Compound, Space group, Case, Theory, Remark, Top optical phonon [cm-1], experimental value
Ag2AlGaS4, "I-4, No. 82", -, r2SCAN meta-GGA, without LO-TO splitting, 433, -
HfMo2C3, P-3m1, -, DFT (PBEsol), without LO-TO splitting, 667, -
CaCd3Al, I4mm, at 2 GPa, DFT (PBEsol), without LO-TO splitting, 313, -
CsGaS2, R-3m, on the lattice of CsScS2, DFT (PBEsol), without LO-TO splitting, 278, -
TiAuAl, "F-43m, No. 216", -, PBEsol0, without LO-TO splitting, 294, -
Al2O3, P63/mmc, at 4 GPa, r2SCAN meta-GGA, without LO-TO splitting, 891, "Al2O3 (corundum, R-3c) at ambient pressure: highest zone-centre phonon = 751 cm⁻¹ (ceramic, Raman backscattering)"
HfNb2N, P4/nmm, +2% biaxial strain in the (001) plane, r2SCAN meta-GGA, without LO-TO splitting, 569, -
CsK2Cl3, "P-3m1, No. 164", -, PET-MAD-S 1.6+D3(BJ) (machine-learned potential), without LO-TO splitting, 182, -